* MgSn<sub>2</sub>O<sub>3</sub>(010) slab [P2<sub>1</sub>/m, monoclinic], 8.0 Å thick film: DFT (PBE) mean distance to the nearest neighbour 2.079 Å, distance between the film's outermost nuclei 6.084 Å, shortest distance between two atoms 1.967 Å
* ordered PdGe<sub>0.5</sub>Si<sub>0.5</sub> [Pmn2<sub>1</sub>, orthorhombic]: DFT (PBE) density of states within about 0.2 eV of the Fermi level 0.241 states/eV per atom
* zinc-blende GaBi(110) slab, 9.0 Å thick film: r2SCAN meta-GGA surface energy 0.4 J/m²
* CoAuAs<sub>2</sub>S<sub>2</sub>(100) slab [P2<sub>1</sub>, monoclinic], 11.8 Å thick film: DFT (PBE) density of states within about 0.2 eV of the Fermi level 0.489 states/eV per atom
* BN, neutral vacant N site (VN) in a sheet, simulation box of 32 atoms: DFT (PBE) electron affinity 2.7 eV
* Zn<sub>2</sub>SO [P-4m2, tetragonal]: r2SCAN meta-GGA (remark: doubtful: it includes the strain energy of another functional's geometry) energy of mixing from ZnO and ZnS in the F-43m structure 107.5 meV/atom
* HfMoC [P3m1, trigonal], B incorporated on the C sublattice (BC), 1 in every 9 substituted: RPBE density of states within about 0.4 eV of the Fermi level 0.658 states/eV per atom
* Tl<sub>2</sub>SbBi [P4/mmm, tetragonal], S incorporated on the Bi sublattice (SBi), 1 in every 8 substituted: DFT (PBEsol) substitution energy 0.2 eV
* ZrGeTe(100) slab [P4/nmm, tetragonal], 15.5 Å thick film: WC (remark: doubtful: it includes the strain energy of another functional's geometry) surface energy 1.3 J/m²
* InAl<sub>2</sub>As<sub>3</sub>(100) slab [I-4m2, tetragonal], 6.2 Å thick film: PET-OMat-S (machine-learned potential) surface energy 0.6 J/m²
* ScInN2 [P4/mmm]: HSE06 hybrid DFT computed smallest direct gap 1.931 eV
* Si<sub>2</sub>CGe [P3m1, trigonal]: r2SCAN meta-GGA density of states within about 0.2 eV of the Fermi level 0.126 states/eV per atom
* TaP4 [P4/mmm], (101) surface, 10.8 Å film: LDA (VWN) (remark: doubtful: it includes the strain energy of another functional's geometry) surface energy 1.1 J/m²
* BiSb<sub>5</sub>Te<sub>6</sub> [P3m1, trigonal], I incorporated on the Te sublattice (ITe) (site 1 of 6), 1 in every 18 substituted: MACE-MPA-0+D3(BJ) (machine-learned potential) substitution energy -0.5 eV
* HfZr<sub>2</sub>N<sub>3</sub> [Immm, orthorhombic]: SevenNet-l3i5 (machine-learned potential) (remark: without LO-TO splitting) highest zone-center phonon frequency 477 cm⁻¹
* lautite (CuAsS) [Pnma, orthorhombic], (100) facet, 17.1 Å thick film: DFT (PBE) mean distance to the nearest neighbour 2.277 Å, distance between the film's outermost nuclei 15.36 Å, shortest distance between two atoms 2.222 Å
* ordered Sn<sub>0.5</sub>Si<sub>0.25</sub>Ge<sub>0.25</sub>O<sub>2</sub> [Imm2, orthorhombic]: MACE-MPA-0 (machine-learned potential) shear modulus (Hill average) 94.01 GPa, Young's modulus (Hill average) 242.3 GPa, highest zone-centre vibration of the computed cell 802.3 cm⁻¹, Poisson's ratio (Hill average) 0.289, longitudinal speed of sound in a polycrystal 7.254 km/s, transverse speed of sound in a polycrystal 3.955 km/s
* HfWN<sub>2</sub>O<sub>2</sub> [Pc, monoclinic]: DFT (PBEsol) formation energy -1.9 eV per atom
* In3GaSe2S2 [P3m1], neutral In vacancy (site 2 of 3), under +1.5% of biaxial strain in the (0001) plane, 32-atom cell, from the pure elements: PBE+D3 (remark: doubtful: it includes the strain energy of another functional's geometry) formation energy 2.6 eV
* BaPb<sub>3</sub>(0001) slab [R-3m, rhombohedral], 5.7 Å thick film: DFT-LDA density of states within about 0.2 eV of the Fermi level 0.452 states/eV per atom
* MgZn<sub>2</sub>Te<sub>3</sub>(100) slab [Imm2, orthorhombic], 4.4 Å thick film: WC (remark: doubtful: it includes the strain energy of another functional's geometry) surface energy 0.3 J/m²
* SnSb<sub>2</sub>Te<sub>4</sub> [R-3m, rhombohedral], 2D sheet, layer count 1: DFT (PBEsol) electron affinity 4.3 eV
* cubic SrTiO<sub>3</sub> [Pm-3m, cubic]: PBEsol0 computed widest gap near the Fermi level 3.994 eV, computed gap between filled and empty levels 3.994 eV [expt.: band gap 3.2 eV (298 K)]
* TaMoCo2 [Pmmm], (110) surface, 6.5 Å film: DFT (PBEsol) density of states within about 0.2 eV of the Fermi level 1.286 states/eV per atom
* cotunnite-type PbF<sub>2</sub>(010) slab, 3.9 Å thick film: LAK ionization potential 7.1 eV
* MnP-type NiSi [Pnma]: DFT (PBEsol) volume 12 Å³ per atom [expt.: volume 12.10 Å³/atom (diffraction)]
* In2GaAl2As5 [R3m], (11-20) surface, 4.1 Å film: vdW-DF-cx (remark: doubtful: it includes the strain energy of another functional's geometry) surface energy 0.6 J/m²
* ordered InSe<sub>0.5</sub>S<sub>0.5</sub> [R3m, rhombohedral], 2D sheet, thickness of 2 layers: PBE+D3(BJ) mean distance to the nearest neighbour 2.593 Å, height between the outermost atoms 13.48 Å, mean spacing of the layers 8.206 Å
* TiTaCN(11-20) slab [R3m, rhombohedral], 6.1 Å thick film: DFT (PBEsol) (remark: doubtful) density of states within about 0.2 eV of the Fermi level 0.427 states/eV per atom
* PdSe<sub>2</sub>(001) slab [Pa-3, cubic], 12.5 Å thick film: DFT (PBEsol) density of states within about 0.2 eV of the Fermi level 0.467 states/eV per atom
* Fe<sub>2</sub>CoNiB<sub>2</sub>(110) slab [Fmm2, orthorhombic], 7.1 Å thick film: r2SCAN meta-GGA computed band gap 0.0 eV
* GeSi<sub>5</sub> [P3m1, trigonal], neutral vacant Si site (VSi) (site 4 of 5), simulation box of 24 atoms: DFT (PBEsol) mean outward shift of the defect site's first shell of neighbours -0.219 Å, largest shift of a host atom 0.513 Å